Simulation summary

We ran DFT-r2SCAN on monoclinic FeRuSe₂Te₂ (P2/m) (biaxially strained by +1.5% in the (100) plane) (remark: doubtful) and found that its cell volume per atom is 20 Å³/atom.

When monoclinic FeNaO₆Sn₂ (C2/c) is calculated with MACE-MPA-0 (machine-learned potential) (remark: not the ground state), the isotropic shear modulus μ (Hill approximation) is 26.74 GPa, the aggregate Young's modulus Y (VRH) is 71.31 GPa, the Poisson's ratio (Voigt–Reuss–Hill average) is 0.333, the speed of sound (longitudinal, polycrystalline) is 4.738 km s⁻¹, the shear sound speed (polycrystalline) is 2.369 km s⁻¹ and the θ_D^el is 325.5 K.

We ran DFT-PBEsol on rhombohedral Al₄AsSb₃ (R3m) and found that its unit cell dimension a is 4.271 Å, its unit cell dimension c is 41.86 Å, its density ρ is 4.130 g/cm^3, its avg. NN distance r_NN is 2.585 Å, its shortest Al–neighbor distance in the first coordination shell is 2.467 Å and its longest Al–X distance (X = first-shell neighbor) is 2.663 Å.

We ran Stillinger-Weber (force field) on a sheet of MoTe2 (+1.6% uniaxial strain in its plane, at right angles to a shortest lattice vector) and found that its energy difference ΔE with respect to the unstrained lattice is 2.337 meV per atom and its 2D uniaxial stress σ (positive in tension) is 1.265 N/m.

When tetragonal CoFePt₆ (P4mm) is calculated with DFT-PBE, the near-Fermi-level density of states (DOS, window half-width ≈ 0.4 eV) is 1.194 states/eV per atom and the largest local magnetic moment (spin contribution) is 3.192 μB.

When Mo3Fe3Al2 (R-3m) is calculated with DFT-PBEsol, the near-Fermi-level density of states (DOS, window half-width ≈ 0.2 eV) is 0.698 states/eV per atom, the spin polarisation in the vicinity of the Fermi level is 8.09 % and the largest local magnetic moment (spin contribution) is 1.948 μB.

We ran DFT-PBEsol on orthorhombic AuIn₃ (Immm) (remark: doubtful) and found that its average band velocity magnitude at E_F is 11.30 10⁵ m/s.

When Ca2TiMnO6 (P4/mmm) is calculated with MACE-MPA-0 (machine-learned potential) (remark: not the ground state), the elastic stiffness constant C44 is 88.64 GPa.

Experiment gives MnN (theta-MnN, tetragonally distorted NaCl type, I4/mmm) an ordered moment of 3.3 μB (for Mn, 300 K, neutron powder diffraction). When MnN (I-4m2) is calculated with WC, the near-Fermi-level density of states (DOS, window half-width ≈ 0.4 eV) is 0.871 states/eV per atom and the largest local magnetic moment (spin contribution) is 1.367 μB.

When trigonal AsBrNb (P3m1) is calculated with PBE+D3(BJ), the cell volume per atom is 21 Å³/atom.

When zinc-blende BeSe (F-43m) is calculated with PBE+D3 (remark: doubtful: it includes the strain energy of another functional's geometry), the E − E_WZ is -4.54 meV per atom.

We ran DFT-PBEsol on a 2D form of BrGe₂P (biaxial in-plane strain ε = +1%) and found that its lowest zone-center optical phonon frequency (negative if imaginary) is 41.92 1/cm.

When a 2D form of CdHgI₄ is calculated with PBE+D3, the ionisation energy is 6.3 eV.

We ran DFT-PBEsol on orthorhombic Ag₂I₃Tl (Cmcm) and found that its harmonic mean of the directional hole effective masses is 0.767 m₀, its isotropic shear modulus μ (Hill approximation) is 7.13 GPa, its aggregate Young's modulus Y (VRH) is 18.78 GPa, its Poisson's ratio (Voigt–Reuss–Hill average) is 0.317 and its speed of sound (longitudinal, polycrystalline) is 2.046 km s⁻¹.

We ran DFT-PBEsol on rhombohedral Al₂O₆PbSn (R32) and found that its ΔE_f is -2.0 eV atom⁻¹.

In experiments on AsB (F-43m), the band gap is 1.83 eV (zincblende, single crystal, UV-Vis transmission). When cubic AsB is calculated with GLLB-SC, the calculated band gap E_g is 1.8 eV.